First-principles data

DFT (PBE) run on orthorhombic Nb2CN in Imm2, (100) face, 4.5 Å thin film finished: average DOS within approximately ±0.2 eV of the Fermi level = 0.752 states/eV per atom
DFT (PBEsol) run on orthorhombic Al3GaSb3Bi in Pmm2, neutral Sb(Ga), relative to the pure elements, supercell of 32 atoms finished: defect formation energy = 1.67 eV
PBEsol+D3 run on trigonal AlGaNAs in P3m1, (11-20) face, 3.6 Å thin film finished: calculated band gap = 2.26 eV
CHGNet 0.3.0 (machine-learned potential) run on monoclinic WNbCN in Cm, (010) face, 5.8 Å thin film finished: specific surface energy = 1.70 J/m2
revTPSS run on rhombohedral ordered AlP0.5As0.25Sb0.25 in R3m, (11-20) face, 4.1 Å thin film finished: valence band maximum below the vacuum level = 5.72 eV
PBE+D3(BJ) run on NbS2Cl2 in C2/m, sheet, 1 layer finished: calculated band gap = 1.63 eV [observed: bulk NbS2Cl2 (C2/m): band gap 1.89 eV (single crystal, 298 K, indirect, optical absorption)]
DFT-LDA run on chalcopyrite lithium indium diselenide in I-42d, (110) face, 8.4 Å thin film finished: EA = 4.45 eV
DFT (PBEsol) run on rock-salt silver chloride in Fm-3m, Zn(Ag), site fraction 1/16 (remark: doubtful: it includes the strain energy of another functional's geometry) finished: substitution energy = 0.05 eV
HSE06@PBE run on CaSeO3 in Pnma, (110) surface, 5.2 Å film finished: calculated band gap = 6.01 eV
HSE06@PBE run on β-gallium(II) sulfide in P63/mmc, free-standing 2D crystal, thickness 1 layer finished: calculated minimum direct band gap = 3.605 eV [observed: bulk GaS (P63/mmc): smallest direct gap 2.92 eV (modulated reflectance at room temperature)]
DFT (PBE) run on rhombohedral CoMnV2Sb2 in R3m finished: average volume per atom = 16.4 Å3/atom
PET-MAD-S 1.6 (machine-learned potential) run on orthorhombic InSc2N3 in Immm finished: average volume per atom = 11.8 Å3/atom
BLYP run on monoclinic Zr2Hf4C3N3 in Cm finished: average DOS within approximately ±0.4 eV of the Fermi level = 0.237 states/eV per atom
MACE-MPA-0 (machine-learned potential) run on monoclinic V3Ta3AsP5 in Cm finished: ΔEf = -0.76 eV atom⁻¹
PET-OMat-S (machine-learned potential) run on CeMg2Si2-type Pd2BaAs2, neutral As(Pd), relative to the pure elements, supercell of 30 atoms (remark: doubtful: it relaxed to a cell whose proportions differ from the given one's by over 8%) finished: defect formation energy = 1.26 eV
DFT (PBE) run on orthorhombic ordered W0.5Mo0.5Si2 in Cmmm, (100) face, 11.4 Å thin film finished: average nearest-neighbor distance ⟨dNN⟩ = 2.555 Å, height difference between the highest and lowest nuclei in the film = 9.148 Å, minimum atomic pair distance r_min = 2.517 Å
DFT-LDA run on cubic strontium titanate, vanadium replacing Ti, 25% V-doped (remark: doubtful: the moment doesn't fit the electron count, so bands are partly filled on this k-mesh) finished: total spin magnetic moment of the cell = 0.719 Bohr magnetons, maximum local spin moment = 0.497 Bohr magnetons
r2SCAN meta-GGA run on triclinic ordered Sb2Te1.5Se1.5 in P1, neutral Va(Sb) (site 3 of 4), relative to the pure elements, supercell of 30 atoms (remark: doubtful: it includes the strain energy of another functional's geometry) finished: defect formation energy = 0.91 eV
r2SCAN meta-GGA run on orthorhombic Pb2MgCa2Sr in Pmn21, Ga(Pb) (7-fold site), 25% Ga-doped (remark: doubtful) finished: total spin magnetic moment of the cell = 0.392 Bohr magnetons, maximum local spin moment = 0.064 Bohr magnetons
HSE06@PBE run on monoclinic ordered Cd0.2Zn0.8S0.2Se0.8 in Cm, Sb(Zn) (site 1 of 4), site fraction 1/12 finished: calculated widest band gap in the vicinity of the Fermi level = 0.969 eV, calculated electronic gap between occupied and empty levels = 0.872 eV, total spin magnetic moment of the cell = 1 Bohr magnetons, maximum local spin moment = 0.229 Bohr magnetons
HSE06@PBE run on MgSiN2, (110) film, about 10 Å thick (on the ordered crystal's own axes), with Be for the outermost Mg finished: EA = 3.04 eV
WC run on L12 Pd3Ti finished: calculated band gap = 0.00 eV
SevenNet-l3i5 (machine-learned potential) run on tetragonal germanium dioxide, (001) face, 10.2 Å thin film finished: specific surface energy = 1.87 J/m2
DFT (PBEsol) run on orthorhombic Al2Sc2YN5 in Immm finished: ΔEf = -1.54 eV atom⁻¹